Computed values

Calculations on AuAlO2 (R-3m) with PBEsol+U+D3 (remark: without LO-TO splitting) yield a maximum zone-center phonon frequency (no LO-TO splitting) of 717 cm^-1. In experiments on Rb (Im-3m), the volume is 87.10 Å³/atom (5 K, diffraction). Calculations on Rb (Im-3m) with PET-OMAD-S (machine-learned potential) yield a mean atomic volume of 84 Å3/atom. Calculations on Ga$_{5}$AsSb$_{4}$ (P4/mmm) (on the lattice of In5AsSb4) with LAK yield an average DOS within approximately ±0.2 eV of the Fermi level of 0.478 states/eV per atom. Calculations on Cd6MgSeTe6 (Cm) with PBEsol yield a reciprocal of the direction-averaged inverse hole effective mass of 0.155 m0. Calculations on AgBiPI (Pm) (at 1.5 GPa) with PBE yield a mean atomic volume of 27 Å3/atom. With PBEsol, we obtain for HfNbTi$_{2}$O$_{8}$ (Cm) a minimum distance from Hf to its nearest neighbors of 1.979 Å and a longest Hf–neighbour distance in the first coordination sphere of 2.247 Å. Calculations on KAg$_{2}$PS$_{4}$ (I-42m) (at 4 GPa) with PBEsol (remark: without LO-TO splitting) yield a maximum zone-center phonon frequency (no LO-TO splitting) of 543 cm^-1. Calculations on Ba$_{2}$TiNbO$_{6}$ (P-3m1) with LDA (remark: doubtful: it includes the strain energy of another functional's geometry) yield an E$_{form}$ of -3.3 eV per atom. As measured, AlPO4 (P3221) has a volume of 12.89 Å³/atom (diffraction). Calculations on berlinite (AlPO$_{4}$) (P3$_{2}$21) with rSCAN yield a mean atomic volume of 13 Å3/atom. With PET-MAD-S 1.6 (machine-learned potential), we obtain for Cu6SnSb (Pmm2) a mean atomic volume of 14 Å3/atom. Calculations on PbSn$_{3}$O$_{8}$ (Cmmm) with PBE (remark: doubtful: the gap is so narrow that the bands may be crossed or inverted) yield a computed band gap of 0.1 eV. Calculations on MnS (P63/mmc) (at 10 GPa) with LDA (remark: doubtful) yield an average DOS within approximately ±0.2 eV of the Fermi level of 0.307 states/eV per atom. Calculations on Ta$_{2}$TiRuO$_{8}$ (P2/m) with SevenNet-l3i5 (machine-learned potential) yield a lowest optical-branch frequency at the BZ center (negative for an imaginary mode) of 59.97 cm^-1. With r2SCAN, we obtain for BaSrF2Cl2 (Imma) (+0.75% uniaxial strain along [001]) a longest Cl–neighbour distance in the first coordination sphere of 3.671 Å and an average transverse strain of -0.255 %. Calculations on Cd$_{2}$Re$_{2}$O$_{7}$ (Fd-3m) with r2SCAN yield an average DOS within approximately ±0.4 eV of the Fermi level of 0.255 states/eV per atom, a spin polarisation in the vicinity of the Fermi level of 67.77 % and a largest on-site spin moment of 1.645 Bohr magnetons. Calculations on Co$_{2}$Ni$_{2}$SiGe$_{3}$ (Pm) with AM05 yield an average DOS within approximately ±0.2 eV of the Fermi level of 0.356 states/eV per atom. With rev-vdW-DF2, we obtain for B$_{3}$N$_{2}$P (C2/m) a mean atomic volume of 11 Å3/atom. Calculations on SrSc$_{2}$B$_{2}$O$_{7}$ (R32) with PBEsol yield a mean atomic volume of 16 Å3/atom. With EAM (force field), we obtain for PdCo$_{3}$ (Pmmm) (remark: without LO-TO splitting) a maximum zone-center phonon frequency (no LO-TO splitting) of 284 cm^-1. With HSE06@PBE, we obtain for W2MoO9 (Cmmm) (-1% biaxial strain in the (010) plane) a computed band gap of 1.8 eV. With rev-vdW-DF2, we obtain for MoSSe (P-6m2) (+1% uniaxial strain along [11-20]) a cell parameter a of 3.235 Å, a unit cell dimension c of 12.65 Å, a ρ of 5.959 g/cc, a mean nearest-neighbor separation of 2.473 Å, a minimum distance from S to its nearest neighbors of 2.422 Å and a longest S–neighbour distance in the first coordination sphere of 2.431 Å. In the lab, ZnIn2Se4 (I-4) shows a volume of 26.60 Å³/atom (diffraction). With PET-OMAD-S+D3(BJ) (machine-learned potential), we obtain for ZnIn$_{2}$Se$_{4}$ (Ama2) a mean atomic volume of 25 Å3/atom. With SevenNet-0 (machine-learned potential), we obtain for Sr$_{2}$TiNbO$_{6}$ (I4/m) (+2% biaxial strain in the (001) plane) an E(ε) − E(0) of 8.020 meV/atom and an average in-plane stress (tensile positive) of 4.920 GPa. With RPBE, we obtain for SrCd2PAs (P4mm) (remark: doubtful) a reciprocal of the direction-averaged inverse hole effective mass of 0.426 m0. Calculations on K$_{4}$ZnP$_{2}$ (R-3m) (+1% biaxial strain in the (0001) plane) with r2SCAN yield an ε(0) of 8. With MACE-MPA-0 (machine-learned potential), we obtain for calcite-type ScBO$_{3}$ (R-3c) (+2.4% biaxial strain in the (0001) plane) an E(ε) − E(0) of 12.68 meV/atom and an average in-plane stress (tensile positive) of 7.958 GPa. When TiPd (Pm-3m) is measured, the volume is 16.08 Å³/atom (diffraction). With PBE, we obtain for B2 TiPd a mean atomic volume of 16 Å3/atom. With PBEsol, we obtain for NaLiAl2O4 (C2221) a mean atomic volume of 12 Å3/atom. Calculations on Pt$_{2}$GeSi (Pmn2$_{1}$) (+1% biaxial strain in the (010) plane) with PBE yield a longest Ge–neighbour distance in the first coordination sphere of 2.998 Å and a (010) out-of-plane strain of -1.127 %. With GFN1-xTB (tight binding), we obtain for WSSe (P-3m1) (+1.2% biaxial strain in the (0001) plane) an E(ε) − E(0) of 3.425 meV/atom and an average in-plane stress (tensile positive) of 2.508 GPa. With PBE, we obtain for Al2InGaO6 (P-6m2) an E$_{form}$ of -2.0 eV per atom. Calculations on MgCd3Sn2O6 (P3m1) with LDA (remark: doubtful: it includes the strain energy of another functional's geometry) yield an E$_{form}$ of -1.4 eV per atom.